Simulation summary

PBE gives Si2O3F2 (I213) a magnetic moment of 0.00 μB/atom.
HSE06 predicts that K2Ag3Au3Se4 (P-3m1) has a magnetic moment of 0.00 μB/atom.
r2SCAN+rVV10 gives cuprous ferrite (CuFeO2) (Pna21) a formation energy of -1.17 eV/atom. As measured, CuFeO2 (R-3m) has a formation enthalpy of -512.9 kJ/mol (298 K, Kubaschewski's thermochemical tables).
r2SCAN+rVV10 gives Ba2PBr (R-3m) a formation energy of -1.85 eV/atom.
r2SCAN+U predicts that Mn2GeO6 (P42/mnm) has a formation energy of -1.86 eV/atom.
HSE06 predicts that Na2HgSnSe4 (I-4) has a magnetic moment of 0.00 μB/atom.
r2SCAN+rVV10 gives Tl2CdO2 (P-3m1) a shear modulus of 22.5 GPa and a Young's modulus of 57.7 GPa.
DD-r2SCANH with spin-orbit coupling predicts that tetragonal CsAuCl3 perovskite has a calculated band gap of 1.73 eV.
r2SCAN gives K4RhO5 (I4) a formation energy of -1.26 eV/atom.
r2SCAN+U predicts that MgCrTi2O6 (P1) has a magnetic moment of 0.00 μB/atom.
r2SCAN+U gives NiCrO(AsO4) (C2/c) a calculated least direct gap of 2.04 eV.
r2SCAN+U gives K2MnO3 (Cmcm) a lead of parallel spins over the best other order of -89.8 meV per magnetic atom.
HSE06 gives Zn2B2O5 (Imm2) a calculated least direct gap of 4.99 eV.
PBE predicts that lithium aluminum disulfide (LiAlS2) (Ibam) has a density of 1.74 g/cm³, an energy above competing phases of 95 meV/atom and a cohesive energy of 3.99 eV/atom.
r2SCAN predicts that WNi2Ir (Pmn21) has a bulk modulus of 304 GPa.
PBE gives rock-salt lutetium bismuthide a volume of 30.3 Å³/atom.
PBE gives ScAlO3 (R-3) a density of 3.87 g/cm³, an energy above competing phases of 63 meV/atom and a cohesive energy of 6.58 eV/atom. Measurements on ScAlO3 (perovskite, Pnma) find a density of 4.28 g/cm³.
r2SCAN predicts that NaTa3O8 (I-4) has a density of 8.79 g/cm³, an energy above competing phases of 151 meV/atom and a cohesive energy of 6.85 eV/atom.
r2SCAN predicts that Li2Cu3MgO6 (P-1) has a volume of 9.5 Å³/atom.
r2SCAN gives Fe2CoRh (Fm-3m) a lead of parallel spins over the best other order of 189 meV per magnetic atom.
r2SCAN predicts that LuCo5 (P6/mmm) has a calculated band gap of 0.00 eV.
r2SCAN predicts that LaTiN2 (Pmmn) has a volume of 14.0 Å³/atom.
r2SCAN+U, with Eu²⁺ and U = 5 eV predicts that Eu2IF3 (P-3m1) has a position of the lowest empty 4f level by r2SCAN+U of 12.2 eV and a position of the highest filled 4f level by r2SCAN+U of 1.3 eV.
r2SCAN+rVV10 gives SrZr(BO3)2 (R-3) a calculated band gap of 5.28 eV.
HSE06 predicts that Cs2MoCl4 (P4/mmm) has a magnetic moment of 0.00 μB/atom.
r2SCAN+rVV10 gives Rb2CuInI6 (P21/c) a formation energy of -0.94 eV/atom.
HSE06 predicts that CsBaPtAu (F-43m) has a calculated band gap of 0.00 eV.
r2SCAN predicts that ZrBe5 (P6/mmm) has a calculated band gap of 0.00 eV.
PBE predicts that CsLu2F7 (Cmmm) has a magnetic moment of 0.00 μB/atom.
r2SCAN gives Mg3CrN4 (Pmn21) a volume of 12.0 Å³/atom.
r2SCAN gives As4TeSe5 (P1) a magnetic moment of 0.00 μB/atom.
HSE06 gives KWF7 (R3m) a magnetic moment of 0.00 μB/atom.